* rhombohedral Ba2LaRuO6 (R-3, No. 148), +2% uniaxial strain along [11-20], other dimensions held: HSE06 hybrid DFT (remark: not the ground state) highest spin moment of any atom 1.894 Bohr magnetons, strain energy 3.708 meV/atom, σ_uniaxial (tensile > 0) 3.834 GPa [measured: unstrained Ba2LaRuO6 (P-1): ordered moment 1.96 μB (powder, for Ru, neutron diffraction)]
* CoZrF6 (R-3), at 3 GPa: HSE06 hybrid DFT highest spin moment of any atom 2.741 Bohr magnetons
* rhombohedral Mn4STe3 (R3m, No. 160): HSE06 hybrid DFT (remark: not the ground state) highest spin moment of any atom 4.680 Bohr magnetons
* rhombohedral MnCr2SnO6 (R3, No. 146): HSE06 hybrid DFT highest spin moment of any atom 4.344 Bohr magnetons
* triclinic Cs3CuF6 (P-1, No. 2): r2SCAN meta-GGA highest spin moment of any atom 1.224 Bohr magnetons
* BaCo2F6 (P-31m): DFT (PBEsol) highest spin moment of any atom 2.627 Bohr magnetons
* monoclinic FeHCl6 (C2/m, No. 12), at 2 GPa: rVV10 (remark: doubtful: two programs disagree under rVV10) highest spin moment of any atom 2.132 Bohr magnetons
* tetragonal Rb2MnCl4Br2 (I4/mmm, No. 139), on the lattice of K2MnCl4Br2: RS-DDH highest spin moment of any atom 3.304 Bohr magnetons